Simulation summary

Calculations on HfZr2N [Cmc2_1] (-3% biaxial strain in the (010) plane) with DFT-PBEsol yield an electronic density of states near the Fermi level (within about 0.2 eV) of 0.664 states/eV per atom, a strain energy of 27.62 meV per atom and a mean in-plane stress σ_∥ (positive = tensile) of -8.696 GPa.
Calculations on barium indate [Ima2] (-0.5% biaxial strain in the (001) plane) with revTPSS yield a computed bandgap of 1.04 eV. Measurements on Ba2In2O5 (Ima2) find an optical gap of 2.94 eV (at an unstated temperature, by diffuse reflectance spectroscopy, on a polycrystal).